DFT results

## α-tin monoselenide (Pnma, no. 62)
r2SCAN+rVV10 results
κL along a at 300 K (BTE, r2SCAN): 0.93 W m⁻¹ K⁻¹
phonon thermal conductivity along the c axis at 300 K from r2SCAN Boltzmann transport calculations: 1.43 W m⁻¹ K⁻¹
mean free path above which phonons carry half of the heat at 300 K (Boltzmann transport, r²SCAN): 13.1 nm
r2SCAN BTE 4ph share of heat-carrying phonon scattering at T = 300 K: 16.0 %
vdW-corrected r2SCAN phonon thermal conductivity κph in the direction of best heat conduction at 300 K: 2.9 W m⁻¹ K⁻¹
experiment: thermal conductivity = 0.74 W/(m K) (polycrystal, 95% dense, 300 K, less the electrons' part, laser flash), thermal conductivity = 1.7 W/(m K) (along c, 300 K, PPMS thermal transport option and laser flash)

## Sc11Nb3O24 (P1)
r2SCAN+rVV10 results
incompressibility: 185 GPa

## Ca3Cr2Si4O14 (C2/c, no. 15)
r²SCAN results
incompressibility: 113 GPa

## Bi2O2(TeO3) (Aem2)
PBE0 results
ΔHf: -1.1 eV atom⁻¹

## Mg2Al2Se4S (P-3m1)
rev-vdW-DF2 results
ΔHf: -1.1 eV atom⁻¹

## Y3Sb2Te (P-3m1)
r²SCAN results
density: 5.93 g/cm^3
energy relative to the most stable decomposition products: 8 meV atom⁻¹
atomisation energy per atom: 4.77 eV atom⁻¹
N(EF): 0.29 per eV per atom

## TaFe4Ir (P3m1, no. 156)
r²SCAN results
shear modulus: 81 GPa
modulus of elasticity in tension: 214 GPa

## Tl2WO4 (C2)
HSE06 results
calculated band gap: 4.1 eV

## Y5Sc4GaGe3 (Cm, no. 8)
r²SCAN results
remark: the magnetic order is undecided
largest atom-resolved magnetic moment: 0.31 μ_B
μ_0M_s: 0.16 T
absolute DOS spin polarization at EF: 37 %
energetic preference for ferromagnetism over the lowest-lying alternative ordering: 1 meV per magnetic atom

## Ba2BiScO6 (Fm-3m, no. 225)
r2SCANh results
remark: without LO-TO splitting
maximum zone-center phonon frequency (no LO-TO splitting): 731 cm^-1

## Cu3VO6 (Cmc21)
Boltzmann equation in r2SCAN+U results
relative contribution of phonon coherences to the lattice thermal conductivity at 300 K (BTE, r2SCAN+U): 33.00 %
mean relative phonon linewidth at 300 K (BTE, r2SCAN+U): 7.00 %

## Mg2InCr3S8 (R-3m, no. 166)
r²SCAN results
calculated band gap: 1.9 eV

## CuCd2InSe4 (Cm, no. 8)
r2SCAN+rVV10 results
density: 5.69 g/cm^3
energy relative to the most stable decomposition products: 28 meV atom⁻¹
atomisation energy per atom: 3.13 eV atom⁻¹
N(EF): 0.01 per eV per atom

## Cu2CdSnTe2S2 (Fmm2, no. 42)
r2SCAN+rVV10 results
shear modulus: 21 GPa
modulus of elasticity in tension: 57 GPa

## Dy4P3 (R-3m)
r²SCAN results
r2SCAN square-wire resistivity ρ (w = 8 nm, T = 300 K, any SOC correction included): 48.4 μΩ cm
τ_Drude (300 K, r2SCAN, SOC-corrected where applicable): 26.3 fs
phonon-limited resistivity at 77 K from the Ziman formula (r2SCAN, including any spin-orbit correction): 4.82 μΩ cm
Drude plasma frequency calculated with r2SCAN: 2.56 eV
d ln ρe-ph/dT at T = 300 K (r2SCAN, SOC-corrected where applicable): 0.364 % per K
maximum-to-minimum directional resistivity ratio from r2SCAN with any spin-orbit coupling correction: 6.57

## MnScGaS4 (Imma, no. 74)
r²SCAN results
ΔHf: -1.4 eV atom⁻¹

## HfMn6Ge6 (P6/mmm)
r²SCAN results
magnetic moment: 0.0 μB per atom

## Zr8C4N3 (P4332)
r2SCAN+rVV10 results
ΔHf: -1.5 eV atom⁻¹

## Y3Ni6Zn2 (Im-3m, no. 229)
r²SCAN results
density: 7.21 g/cm^3
energy relative to the most stable decomposition products: -17 meV atom⁻¹
atomisation energy per atom: 4.35 eV atom⁻¹
N(EF): 0.43 per eV per atom

## ZnBeSi2N4 (Pc, no. 7), temperature: 300
r²SCAN results
largest principal value of the r2SCAN BTE lattice thermal conductivity tensor at 300 K: 40.93 W m⁻¹ K⁻¹
directionally averaged lattice thermal conductivity κl at 300 K for a monoisotopic composition (Peierls–Boltzmann equation, r2SCAN): 39.16 W m⁻¹ K⁻¹
r2SCAN BTE 4ph share of heat-carrying phonon scattering at T = 300 K: 1.8 %
mean free path above which phonons carry half of the heat at 300 K (Boltzmann transport, r²SCAN): 268.8 nm
κL along a at 300 K (BTE, r2SCAN): 35.20 W m⁻¹ K⁻¹
b-axis κl at T = 300 K obtained by solving the BTE with the r²SCAN functional: 36.06 W m⁻¹ K⁻¹

## B2 ZrRu(210) (Pm-3m, no. 221)
r²SCAN results
WF: 3.7 eV

## TlCu2Se3 (C2/m, no. 12)
HSE06 results
calculated band gap: 1.1 eV

## Ag2InGaO4 (C2/m, no. 12)
r²SCAN results
calculated Eg (direct): 1.28 eV

## Zr3NbC (C2/m, no. 12)
isotropic Eliashberg theory in r2SCAN results
isotropic Migdal–Eliashberg critical temperature: 0.7 K